When tetragonal CoNi6O8 (I4/mmm) is calculated with r2SCAN, the largest spin moment on one atom is 1.610 μB.
We ran LDA on GaAlSb2 (P-4m2) (+2% uniaxial strain along [110]) (remark: without LO-TO splitting) and found that its highest zone-center phonon is 330 cm-1.
We ran HSE06@PBE on trigonal ordered MoSe1.5Te0.5 (P3m1) and found that its computed band gap is 1.00 eV. In the lab, MoSe1.5Te0.5 (alloy, P63/mmc) shows an optical gap of 1.42 eV (1 layer, photoluminescence peak).
We ran PBE on rhombohedral TiBiSc2O6 (R32) (remark: doubtful) and found that its density of states within about 0.2 eV of the Fermi level is 0.272 states/eV per atom and its spin polarisation near the Fermi level is 28.51 %.
When monoclinic ordered Sn0.75Si0.25O2 (C2/m) (under biaxial strain of -1% in the (001) plane) is calculated with r2SCAN, the computed band gap is 2.26 eV.
When hexagonal SrAlGe (P-6m2) is calculated with PBEsol (remark: without LO-TO splitting), the highest zone-center phonon is 355 cm-1.
When tetragonal ordered Ga0.875Al0.125P (P-4m2) is calculated with r2SCAN+D3(BJ), the electron effective mass is 0.33 m_e.
When tetragonal KNa2AuO2 (I4mm) is calculated with PBE+D3(BJ) (remark: doubtful), the electron effective mass is 1.00 m_e.
When trigonal PTaC2 (P3m1) is calculated with PBE+D3(BJ), the density of states within about 0.4 eV of the Fermi level is 0.207 states/eV per atom.
We ran HSE06 on monoclinic Na2CaZrO4 (C2/m) and found that its computed band gap is 5.27 eV.
When orthorhombic RbGa3C5 (Amm2) is calculated with PBEsol, the computed band gap is 0.00 eV.
When rutile-type PdF2 (P42/mnm) is calculated with CHGNet 0.3.0 (machine-learned potential), the volume is 13.8 Å³/atom. Experimentally, it has a volume of 13.64 Å³/atom (diffraction).
We ran SCAN on h-BN (P63/mmc) (-2.4% uniaxial strain along [11-20], other dimensions held) and found that its computed smallest direct gap is 4.136 eV. When BN (hexagonal (layered), P63/mmc) is measured, the smallest direct gap is 6.42 eV (film, 300 K, photocurrent excitation spectroscopy).
When tetragonal ordered Sc0.5In0.5N (P4/mmm) is calculated with WC, the elastic constant C33 is 299.5 GPa and the elastic constant C44 is 130.5 GPa.
We ran SevenNet-0 (machine-learned potential) on tetragonal Ba3VO5 (I4/mcm) (remark: without LO-TO splitting) and found that its highest zone-center phonon is 718 cm-1.
We ran PBE on cubic Ni2AuSn (Pm-3m) and found that its density of states within about 0.4 eV of the Fermi level is 0.556 states/eV per atom and its energy relative to the Fm-3m order is 54.61 meV/atom.
When MgCu2-type ZrW2 (under biaxial strain of -1.2% in the (001) plane) is calculated with MACE-MPA-0 (machine-learned potential), the volume is 18.6 Å³/atom. When unstrained ZrW2 (Fd-3m) is measured, the volume is 18.40 Å³/atom (diffraction).
We ran HSE03 on monoclinic La2LuScO6 (Pm) and found that its computed smallest direct gap is 4.822 eV.
When a freestanding sheet of Ge (germanium) is calculated with BLYP (remark: without LO-TO splitting), the highest zone-center phonon is 295 cm-1.
When Zn3S2Se (Cm) is calculated with SCAN, the electron effective mass is 0.17 m_e.
We ran PBEsol+D3(BJ) on tetragonal NaI (sodium iodide) (I4_1/amd) (remark: doubtful: it includes the strain energy of another functional's geometry) and found that its energy relative to the rocksalt structure is 172.0 meV/atom.
We ran PBEsol on Sm-type lithium and found that its density of states within about 0.4 eV of the Fermi level is 0.473 states/eV per atom and its energy relative to the fcc structure is 4.65 meV/atom.
We ran HSE06@PBE on a freestanding sheet of ordered In0.5Ga0.5Se (remark: doubtful) and found that its ionization potential is 6.30 eV.
When tetragonal NbAl2 (I4/mmm) is calculated with PBEsol, the volume is 16.1 Å³/atom.
When monoclinic HfSn2S6 (C2/m) (under 1.5 GPa) is calculated with HSE06@PBE, the computed smallest direct gap is 1.634 eV.
We ran PBE on Ta2InC (P63/mmc) and found that its density of states within about 0.2 eV of the Fermi level is 0.424 states/eV per atom.
When orthorhombic TaW3O8 (Pmmm) (under biaxial strain of -2.25% in the (100) plane) is calculated with PBEsol, the computed band gap is 0.00 eV.
When trigonal Ga5AlN6 (P3m1) (keeping the In5AlN6 lattice) is calculated with PBEsol, the mean distance to the nearest neighbour is 2.105 Å and the mean distance from the Ga site to its 4 nearest neighbours is 2.126 Å.
When Zn2SnSiO6 (R3) (+2.25% shear strain between [0001] and [1-100]) is calculated with PBE0@PBE, the computed smallest direct gap is 4.359 eV.
We ran r2SCAN on Ge3Si (P-4m2) and found that its volume is 22.1 Å³/atom.
We ran PBE on trigonal VMoTe2 (P-3m1) (remark: doubtful) and found that its formation energy is 0.01 eV/atom.
When a freestanding sheet of HfVS4 (in-plane ε_xx = ε_yy = +1%) is calculated with PBEsol, the mean distance to the nearest neighbour is 2.413 Å, the height between the outermost atoms is 2.938 Å, the shortest distance from S to its first shell of neighbours is 2.392 Å and the longest distance from S to its first shell of neighbours is 2.516 Å.